First-principles data

| formula | symmetry | functional | remark | cell volume per atom [Å^3/atom] | observed |
|---|---|---|---|---|---|
| Al6 Mo1 Ti1 | C2/m | EAM (force field) | doubtful: it relaxed to a cell whose proportions differ from the given one's by over 8% | 17 | - |
| Ca2N | R-3m | GGA-PBEsol | - | 23 | volume 24.02 Å³/atom (298 K, diffraction) |